Computed values

r2SCAN run on SnSiO4 (space group P2), at 3 GPa finished: directionally averaged hole effective mass (harmonic mean) = 2.381 m_0
PBE run on zinc blende ZnS (space group F4̄3m) finished: mean atomic volume = 20.2 Å3/atom; vs measured: volume 19.09 Å³/atom (diffraction)
Stillinger-Weber (force field) run on Hg₂STe (space group P3m1), biaxially strained by +2% in the (0001) plane, cell otherwise fixed finished: strain energy = 7.985 meV atom⁻¹, average in-plane stress (tensile positive) = 2.168 GPa
r2SCAN run on calcium titanate (space group R3m) finished: mean atomic volume = 11.6 Å3/atom; vs measured: CaTiO3 (Pnma): volume 11.18 Å³/atom (diffraction)